## TaRuCoAl (space group P4mm), at p = 4 GPa
MACE-MPA-0 (machine-learned potential) results
volume: 13.8 Å³/atom

## CdZnSiGeO6 (space group R3)
MACE-MPA-0 (machine-learned potential) results
bulk modulus: 101 GPa

## Co3GeSnS2 (space group R-3m), (0001) biaxial strain, ε = -1%
DFT-PBEsol results
net moment: 0.00 μB/atom

## HfV3Si8 (space group Amm2)
DFT-PBEsol results
density of states within about 0.4 eV of the Fermi level: 0.545 states/eV per atom

## TiCl3, two-dimensional structure, at the lattice parameters of AlCl3
DFT-r2SCAN results
ionization energy: 5.60 eV

## ZrTaNb2N4 (space group P-6m2)
AM05 results
calculated band gap: 0.00 eV

## Rb2InCuCl6 (space group Fm-3m), (001) biaxial strain, ε = -2.4%
DFT-PBEsol results
calculated band gap: 0.00 eV

## rock-salt SnSe (space group Fm-3m)
DFT-PBEsol results
volume: 26.2 Å³/atom
measured: volume = 27.27 Å³/atom (diffraction)